Computed values

compound; space group; case; functional; remark; theoretical band gap [eV]; experiment
Sc5Au3; P4/mmm; -; DFT-HSE06; -; 0.00; -
orthorhombic ClH₃Si; Cmc2₁; -; HSE06+D3; -; 6.86; -
orthorhombic CO₃Pb; Pmmn; -; M08-HX; -; 7.56; CO3Pb (Pnma): band gap 4.4 eV
ScRu2As2; I4/mmm; -; OFR2; -; 0.00; -
tetragonal Na₂O; P4₂/mnm; -; DFT-PBEsol; -; 1.02; -
tetragonal Al₂Ni₉Si; P4/mmm; at a pressure of 6 GPa; DFT (LDA); -; 0.00; -
monoclinic AlAsIn₂P₂; Cm; fixed In₂GaP₂As cell; DFT-HSE06; -; 1.68; -
trigonal SSn₂Te₃; P3̄m1; -; sX-LDA; -; 0.00; -
orthorhombic Ag₂Au₃CuIn₄Sn₂; Pmm2; -; DFT-HSE06; -; 0.00; -
monoclinic HgSeTe₄Zn₄; Cm; at a pressure of 6 GPa; DFT-PBEsol; -; 0.73; -
tetragonal Co₂Si₃W; P4̄m2; biaxially strained by +0.8% in the (001) plane; r2SCANh; -; 0.82; -
VSn4Te10; P-3m1; -3% uniaxial strain along [11-20], other dimensions held; HISS; -; 0.00; -
α-V2O5; Pmmn; -; DFT-HSE06; doubtful: it relaxed to a cell whose proportions differ from the given one's by over 8%; 3.65; optical gap 2.08 eV (orthorhombic Pmmn, powder, 300 K, UV-vis diffuse reflectance)
monoclinic Br₄GeLa₄Si; P2/m; [100]–[010] shear strain: +2.4%; r2SCAN+D3(BJ); -; 0.50; -
tetragonal Sb₄Zr₃; I4/mmm; -; DFT-HSE06; -; 0.00; -
triclinic C₄H₄Br₂; P1̄; -; GW (G0W0@r2SCAN); -; 5.28; -
Pb2W2S3Se5; P3m1; -; rMGGAC; -; 0.00; -
tetragonal Ge₂RuZr₂; P4/mbm; ε_[110] = -0.5%, uniaxial; DFT-HSE06; -; 0.00; -
V2MoO8; Cmm2; -; PBEsol0; -; 2.73; -
tetragonal FNbO₃Tl₂; I4mm; ε_[100] = -1%, uniaxial; DFT-PBEsol; -; 1.70; -
Ca2NF; Fd-3m; -; DFT-PBEsol; -; 1.91; -
TiSn2S3Se3; R3; +2% uniaxial strain along [11-20], other dimensions held; vdW-DF2; doubtful: the gap is so narrow that the bands may be crossed or inverted; 0.04; -
tetragonal NbO₃Rb; P4mm; -; DFT-HSE06; -; 3.10; -
monoclinic GeO₅Sc₂; C2/c; ε_[010] = -1%, uniaxial; SG4; -; 4.27; -
tetragonal KLaO₆SnZr; I4̄; biaxially strained by -1% in the (110) plane; HSE06@PBE; -; 6.15; -
tetragonal BaCuTe₂; P4/nmm; biaxially strained by +1% in the (001) plane; DFT-HSE06; -; 0.00; -
orthorhombic AuGeRhS₄; Imma; biaxially strained by -0.75% in the (100) plane; DFT-HSE06; -; 1.41; -
B4BiAsSb2; Amm2; +0.8% biaxial strain in the (001) plane; B3PW91; -; 1.55; -
rhombohedral Ga₂I₆Sn; R3; -; SCAN+rVV10; -; 2.13; -
PbVNO2; P4/mmm; -; DFT-r2SCAN; -; 0.00; -
tetragonal Cu₄Si; I4/m; ε_[110] = -0.5%, uniaxial; HSE12; -; 0.00; -
tetragonal Ag₂Cu₂Ru₃; I4mm; -; DFT (LDA); -; 0.00; -